Calculated properties

A (1 1 0) slab of Na2S (Fm-3m, no. 225) (15.8 Å thick film) was studied in HSE06@PBE, where its calculated band gap equals 3.34 eV.

A (0 0 1) slab of TiAl2 (I4_1/amd, no. 141) (6.1 Å thick film) was studied in GGA-PBE, where its calculated band gap equals 0.00 eV.

Within PBE0@PBE, Cs6TeSF2 (Fm-3m) is found to have a calculated band gap of 3.49 eV.

Within GGA-PBEsol, HgP4 (P2_1/c, no. 14) is found to have a calculated band gap of 0.43 eV.

Within r2SCANh, Zn2SnGeO6 (Ima2, no. 46) is found to have a calculated band gap of 3.12 eV.

A (0001) slab of 4H diamond (C) (4.1 Å thick hydrogen-passivated film) was studied in GLLB-SC, where its calculated band gap equals 6.43 eV. Experimentally, bulk C (diamond, Fd-3m) has a band gap of 5.48 eV (0 K).

Within GGA-PBEsol, a (001)-oriented film of MnP (approximately 9 Å thick, with Te on the outermost P sites) is found to have a calculated band gap of 0.00 eV.

A sheet of Sb2Se3 (Pnma) (3 layers) was studied in HSE06@PBE, where its calculated band gap equals 1.23 eV. Experimentally, bulk Sb2Se3 (orthorhombic, (Sb2Se3)n ribbons along c, Pnma) has a band gap of 1.29 eV (single crystal, 300 K, optical absorption).

A (1 1 0) slab of cubic BN (5.1 Å thick film) was studied in WC, where its calculated band gap equals 2.51 eV. When bulk BN (cubic, F-43m) is measured, the band gap is 6.36 eV.

The (010) surface of Ga2Te3 (Cc) (14.2 Å film) was studied in DFT-LDA, where its calculated band gap equals 0.43 eV. In experiments on bulk Ga2Te3 (F-43m), the band gap is 1.1 eV (298 K).

Within r2SCAN meta-GGA, InGaAl2P3As (Cm, no. 8) is found to have a calculated band gap of 1.46 eV.

The (11-20) surface of GaAl2P3 (P3m1) (7.7 Å film) was studied in HSE06 hybrid DFT, where its calculated band gap equals 2.04 eV.

Mg3ZnSe4 (R-3m, no. 166) was studied in GGA-PBEsol, where its calculated band gap equals 0.83 eV.

In2AlGaTe4 (P3m1, no. 156) was studied in HSE06 hybrid DFT, where its calculated band gap equals 1.05 eV.

A nanosheet of W2MoS6 (Cm, no. 8) (1-layer slab) was studied in WC, where its calculated band gap equals 1.85 eV.

Within GGA-PBE, a (1 1 0) slab of InP (4.2 Å thick film) is found to have a calculated band gap of 1.83 eV. In the lab, InP (F-43m) shows a band gap of 1.3 eV (p-type).